Calculated properties

Formula & Space group & System & Method & Result & experiment \\
\hline
Si: silicon with 1 C, 2 O and 2 H added, structure 85989d & - & - & PBEsol & ΔE vs. initial structure -5.56 eV & - \\
ATS-structured BPO$_{4}$ at a temperature of 400 K and a pressure of 2 bar & - & N$_{2}$ containing 10% SF$_{6}$ & PBE-D4 & selectivity 556 & - \\
OsSi & Pm-3m & - & r2SCAN meta-GGA & atomic volume 13 Å³ per atom & OsSi (P213): volume 13.22 Å³/atom (diffraction) \\
beta-PdCu (100) surface & - & - & r2SCAN meta-GGA & specific surface energy 1.9 J/m2 & - \\